WC gives MgZrIrCu [F-43m, cubic] a volume of 16.1 Å³ per atom.

PET-OMAD-S (machine-learned potential) gives Pb4S2SeTe [I-4m2] (at 1.5 GPa) a volume of 27.7 Å³ per atom.

OFR2 gives Sc6Bi2PS3 [C2/m] a volume of 20.4 Å³ per atom.

AM05 gives Ta3Ti5 [P4/mmm, tetragonal] (remark: doubtful: it relaxed to a cell whose proportions differ from the given one's by over 8%) a volume of 16.8 Å³ per atom.

PBEsol gives L12 PdCu3 [Pm-3m] (at 4.5 GPa) a volume of 12.0 Å³ per atom. In the lab, PdCu3 (Pm-3m) at ambient pressure shows a volume of 12.56 Å³/atom (diffraction).

PET-OMat-S (machine-learned potential) predicts that V2MoCr [F-43m, cubic] (biaxially strained by +3% in the (001) plane) has a volume of 13.9 Å³ per atom.

LAK gives B1 ScSe (biaxially strained by +1% in the (001) plane) a volume of 21.5 Å³ per atom. In experiments on unstrained ScSe (Fm-3m), the volume is 20.09 Å³/atom (diffraction).

PBEsol gives ZrTi3S8 [R-3m] a volume of 19.6 Å³ per atom.

r²SCAN gives MnO2 [Pnnm, orthorhombic] (pressurized to 4.5 GPa) a volume of 9.0 Å³ per atom. As measured, MnO2 (P42/mnm) at ambient pressure has a volume of 9.30 Å³/atom (diffraction).

r2SCAN+SOC predicts that Hf5TiS6 [P-62m, hexagonal] (biaxially strained by -1% in the (0001) plane) has a volume of 16.5 Å³ per atom.

LDA gives InGaAlSb3 [Cc] a volume of 29.8 Å³ per atom.

r²SCAN gives Al5P2AsBi2 [I-4m2, tetragonal] a volume of 25.1 Å³ per atom.

r2SCAN+rVV10 gives GaIn3As4 [P2/m] a volume of 22.0 Å³ per atom.

SCAN+rVV10 gives Ra2LaMoO6 [Fm-3m, cubic] (biaxially strained by -0.5% in the (001) plane) a volume of 16.1 Å³ per atom.

r²SCAN predicts that Pd4AuSn [C2/m, monoclinic] has a volume of 16.1 Å³ per atom.

HSE06 predicts that Fe3Pb [P63/mmc, hexagonal] has a volume of 15.9 Å³ per atom.

LAK gives MgCd3SeTe3 [P3m1, trigonal] (uniaxially strained by +1.5% along [11-20]) a volume of 35.2 Å³ per atom.

PBEsol gives KRhTe2 [P-3m1, trigonal] a volume of 27.5 Å³ per atom.

HSE06 gives Cd2Zn3Se3Te2 [R3m, rhombohedral] (biaxially strained by +0.5% in the (11-20) plane) a volume of 27.9 Å³ per atom.

MACE-MPA-0 (machine-learned potential) predicts that Cu7Sn [Fm-3m, cubic] has a volume of 13.2 Å³ per atom.

PBEsol gives ordered Ge0.5Si0.5O2 [Cmmm, orthorhombic] (biaxially strained by -1% in the (001) plane) a volume of 8.5 Å³ per atom.

r²SCAN gives BaLu2ZnSe5 [I4/mcm, tetragonal] a volume of 24.5 Å³ per atom.

HSE06 predicts that Ca6MgCd3Ga2 [I4mm, tetragonal] has a volume of 27.8 Å³ per atom.

LDA predicts that CdHgZn2S4 [Cm, monoclinic] (pressurized to 2 GPa) has a volume of 20.9 Å³ per atom.